We ran optB88-vdW on Sn2Ge2Te3S3 in P21 and found that its calculated band gap is 0.34 eV. When bcc indium is calculated with PBE+D3, the calculated band gap is 0.00 eV. Measurements on In (phase not stated) find a band gap of 0 eV (a metal, no gap). We ran HSE06@PBE on the (001) surface of β-TaNO in P21/c (10.3 Å film) and found that its calculated band gap is 3.14 eV. In experiments on bulk TaNO (P21/c), the band gap is 2.4 eV (powder, metal-loaded photocatalyst). When InAlAsBi in #160 is calculated with HSEsol, the calculated band gap is 0.00 eV. When a (1 0 0) slab of rutile ruthenium dioxide (11.2 Å film) is calculated with PBEsol, the calculated band gap is 0.00 eV. As measured, bulk RuO2 (P42/mnm) has a band gap of 0 eV (a metal, no gap). We ran vdW-DF-cx on a sheet of Cd2In2O5 in P-3m1 (2 layers) and found that its calculated band gap is 0.65 eV. We ran HSE06@PBE on a two-dimensional structure of Sn8Te3SSe4 and found that its calculated band gap is 0.78 eV. When Sn2Sb2SeTe4 in #8 is calculated with HSE03 (remark: doubtful: the gap is so narrow that the bands may be crossed or inverted), the calculated band gap is 0.09 eV. When ScGeSi in #22 is calculated with PBE, the calculated band gap is 0.00 eV. We ran PBEsol+D3(BJ) on Bi2As2Se3Te3 in #6 (remark: doubtful: the gap is so narrow that the bands may be crossed or inverted) and found that its calculated band gap is 0.10 eV. When rock-salt calcium selenide in #225 is calculated with HSE06@PBE, the calculated band gap is 3.07 eV. Experimentally, it has a band gap of 3.85 eV (NaCl type, single crystal, 2 K, indirect, X conduction band to Γ valence band). When a (1 0 0) slab of matlockite-type PbFBr (8.3 Å film) is calculated with PBEsol, the calculated band gap is 3.26 eV. When the (001) surface of AuNiSn in I4/mmm (12.5 Å film) is calculated with LDA, the calculated band gap is 0.00 eV. We ran HSE06 on a (1 0 0) slab of BaBiO2Cl in #63 (11.6 Å film) and found that its calculated band gap is 3.05 eV. Experiment gives bulk BaBiO2Cl (Cmcm) a band gap of 3.71 eV (powder, UV-vis diffuse reflectance). We ran HSE06@PBE on a (0 0 1) slab of GeSiO4 in #14 (7.0 Å film) and found that its calculated band gap is 4.83 eV. We ran r2SCAN+D3(BJ) on a two-dimensional structure of Ga2SeS in #12 (2 layers) and found that its calculated band gap is 2.24 eV. We ran PBE on wurtzite boron nitride and found that its calculated band gap is 5.18 eV. Experimentally, BN (hexagonal, P63/mmc) has a band gap of 6.5 eV (approximate value). We ran HSE06 on SnGe2Si5 in Amm2 and found that its calculated band gap is 0.74 eV. When a (0 0 1) slab of gamma-stannous fluoride in #92 (12.4 Å film) is calculated with PBEsol, the calculated band gap is 3.45 eV. When 2H-silicon carbide is calculated with PBE, the calculated band gap is 2.30 eV. When it is measured, the band gap is 3.2 eV (2H). When HfTiS4 in #7 is calculated with PBE, the calculated band gap is 0.36 eV. We ran HSE06@PBE on a (10-10) slab of magnesium sulfide (MgS) in #186 (7.0 Å film) and found that its calculated band gap is 3.79 eV. When HfPtS4 in #10 is calculated with PBEsol (remark: doubtful: the cell's symmetry or starting geometry may have kept it from a lower structure), the calculated band gap is 0.66 eV. When a (0001) slab of β-silicon nitride (7.3 Å film) is calculated with PBE+D3, the calculated band gap is 1.91 eV. Measurements on bulk Si3N4 (amorphous) find a band gap of 5.0 eV (298 K).